Computed values

With a fit to the RPA's screening (on r2SCAN's bands), we obtain for CuAl3As2Se2 (space group P-4m2) an inverse screening radius of 1.20 Å⁻¹. With AMSET without the carriers' screening of phonons (r2SCAN's bands fitted to HSE06's, with spin-orbit coupling), we obtain for NaP2 (space group C2/m) a μp at 600 K from AMSET of 12 cm2/V·s, a maximum p-type power factor at 600 K from AMSET of 5.3 μW/(cm K²), an AMSET-predicted Seebeck coefficient α at nh = 10¹⁹ cm⁻³ and T = 600 K of 373 μV/K, a ZT_max (p-type, T = 600 K, κph assumed) of 0.27, an AMSET hole mobility along the second-best axis at 600 K of 14 cm2/V·s and a polar optical phonon scattering rate of holes in the pure crystal at 600 K of 218.0 per ps. Calculations on TiNb3N4 (space group Pm-3m) with DFT (r2SCAN) yield a mean imaginary relative permittivity ε″ due to interband transitions in the 800–2500 nm range of 14.1, a volume-normalized absorption cross-section of a small spherical particle in water, averaged over λ = 700–1350 nm of 0.83 μm² per μm³ and a volume-normalized absorption cross-section of a small spherical particle in water, averaged over λ = 400–700 nm of 31.0 μm² per μm³. With DFT (r2SCAN), we obtain for cubic barium fluoride(3 3 1) an E_surf of 0.45 J m-2. Experimentally, BaF2 (Fm-3m) has a surface energy of 0.28 J/m² (experimental). Calculations on sodium niobate (space group R3c) with hybrid DFT (HSE06) yield a calculated minimum direct band gap of 4.30 eV. In the lab, NaNbO3 (Pbcm) shows a smallest direct gap of 4.45 eV (295 K, spectroscopic ellipsometry). With r2SCAN, from the Fermi surface, we obtain for SrAl4 (space group I4/mmm) a ⟨ωp⟩ of 4.36 eV. With a fit to the RPA's screening (on r2SCAN's bands), we obtain for AgCdAlTe3 (space group Cm) an inverse screening radius of 1.14 Å⁻¹. Calculations on SnGeO4 (space group P2/c) with hybrid DFT (HSE06) yield a calculated E_gap of 3.62 eV. With DFT (r2SCAN), we obtain for the (10-1) surface of Ga2AlAsSe3 (space group P1) an E_surf of 0.61 J m-2. Calculations on Fe3Co3Si2(11-20) (space group R3m) with DFT (r2SCAN) yield an E_surf of 2.42 J m-2. Calculations on Ta2Mn (space group I4/mmm) with DFT (r2SCAN) yield an a* minus b* in the CIE L*a*b* colour space of 1.4. Calculations on W2Si(0 1 2) (space group Fddd) with r2SCAN+rVV10 yield an E_surf of 3.14 J m-2. Calculations on orthorhombic perovskite lanthanum scandate with DFT (r2SCAN) yield a calculated minimum direct band gap of 4.50 eV. Experimentally, LaScO3 (Pnma) has a band gap of 6.0 eV (onset of optical conductivity). Calculations on Bi4CdSe7 (space group P-3m1) with r2SCAN+rVV10 yield a phonon mean-free-path at a normalised accumulated thermal conductivity of 0.5 at 300 K (Peierls–Boltzmann equation, r²SCAN) of 22.9 nm, a Tr(κL)/3 of the isotopically pure material at 300 K (BTE, r2SCAN functional) of 1.50 W/(m·K), a relative weight of four-phonon processes in the scattering of heat-conducting phonons at 300 K (r2SCAN Boltzmann transport) of 6.4 % and a highest principal lattice thermal conductivity (LTC) at 300 K from an r2SCAN phonon BTE calculation of 1.98 W/(m·K). Calculations on La3As2Te (space group C2/m) (spin-orbit: if heavy) with the Boltzmann equation for a metal (on r2SCAN's electron-phonon coupling, with PBEsol's spin-orbit correction) yield a ρph(300 K) from r2SCAN with any SOC correction of 25.90 micro-ohm cm, a phonon-limited resistivity at 300 K along the most conductive direction (r2SCAN, with any spin-orbit correction) of 25.20 micro-ohm cm, a resistivity along the most resistive direction divided by that along the least resistive (r²SCAN, any spin-orbit correction included) of 1.06, an electron λ_mfp (300 K, r2SCAN, any SOC correction applied) of 10.6 nm, a Drude relaxation time at 300 K (r2SCAN, with any spin-orbit correction) of 16.2 fs and a line resistivity at 8 nm linewidth and 300 K (square cross-section, r2SCAN with any spin-orbit coupling correction) of 58.2 micro-ohm cm. Calculations on lanthanum oxytelluride (space group I4/mmm) (temperature: 300, mass of: O, mass: 36.0) with Boltzmann equation in r2SCAN, with O's mass set to 36 yield an off-diagonal share of the phonon thermal conductivity at 300 K from r2SCAN Boltzmann transport with one atomic species assigned a different mass of 1.30 %, a 4-phonon to total scattering rate ratio τ_4ph⁻¹/τ_tot⁻¹ for heat-carrying modes with one element's mass rescaled (phonon BTE, r2SCAN, 300 K) of 12.8 %, a phonon MFP at 50% κL accumulation at 300 K from the r2SCAN BTE with the atomic mass of one element modified of 21.7 nm, a r2SCAN phonon thermal conductivity in the a direction at 300 K from Boltzmann transport theory with one element's mass artificially altered of 9.26 W/(m·K), a b-axis lattice thermal conductivity at 300 K (BTE, r2SCAN) with the atomic mass of one element changed of 9.26 W/(m·K) and a c-axis lattice thermal conductivity at 300 K from the Boltzmann transport equation in r2SCAN with the atomic mass of one element altered of 3.53 W/(m·K). With DFT (r2SCAN), we obtain for ScHf3N (space group Pmn21) a formation energy per atom of -0.81 eV per atom. Calculations on Sr2NiWO6 (space group I4/m) with DFT (r2SCAN) yield a volume of 12.2 Å3/atom. In experiments on it, the volume is 12.22 Å³/atom (diffraction). Calculations on Cu3RuO6 (space group R-3) with DFT (r2SCAN) yield an incompressibility of 172 GPa. Calculations on AuCu3-type LaPd3 with phonons alone in PBEsol, at 300 K yield an electron mean free path at 300 K of 25.8 nm. Calculations on ilmenite cadmium metastannate with hybrid DFT (HSE06) yield a net spin moment of 0.00 μ_B/atom. With DFT (r2SCAN), we obtain for CuMg2AlSe4 (space group Pmn21) a formation energy per atom of -1.10 eV per atom. With r2SCAN+rVV10, we obtain for ordered Hg0.2Cd0.8Te(11-23) (space group R3m) an E_surf of 0.40 J m-2. With G₀W₀@r2SCAN (with r2SCAN's spin-orbit coupling added), we obtain for yttrium orthoaluminate perovskite a calculated Eg^dir (G0W0+SOC) of 8.35 eV and a calculated G₀W₀+SOC gap difference Eg(direct) − Eg(fundamental) of 0.00 eV. Calculations on ditantalum nitride (space group P-31m) with DFT (r2SCAN) yield a width of the hyperbolic energy window of 0.00 eV, a C* value in CIELAB colour space of 4, a CIE 1976 lightness (L*) of 77, a colour coordinate a* of -1, a b* component in CIE L*a*b* color space of 4 and a minimum plasma frequency over polarization directions of 3.28 eV. Calculations on Cu2BeGeS4(1 1 0) (space group I-4) with DFT (r2SCAN) yield an E_surf of 0.65 J m-2. Calculations on α-manganese molybdate with derived from Berry phases for the Born charges (r2SCAN+U) yield a maximum principal value of the molybdenum Born effective charge tensor of 4.53 e. Calculations on ZnCl2 (space group I-42d) with r2SCAN with the gap of HSE06, with independent particles yield a film extinction coefficient at 532 nm of 0.00 and a n (film, λ = 532 nm) of 1.74. With DFT (r2SCAN), we obtain for CuAlGeS4 (space group I-4) a calculated density of 3.39 g/cm³, an energy above the lowest-energy combination of other phases of 0 meV per atom and a cohesive energy of the solid of 4.04 eV per atom. In the lab, CuAlGeS4 (tetragonal) shows a density of 3.4 g/cm³ (calculated from lattice parameters, X-ray). With DFT (r2SCAN), we obtain for ZrFe3Ge2 (space group P63/mmc) a net spin moment of 0.00 μ_B/atom. With DFT (r2SCAN), we obtain for LaGeH (space group Pnma) an incompressibility of 72 GPa. With hybrid DFT (HSE06), we obtain for TlPaO3 (space group Pm-3m) a calculated E_gap of 4.13 eV.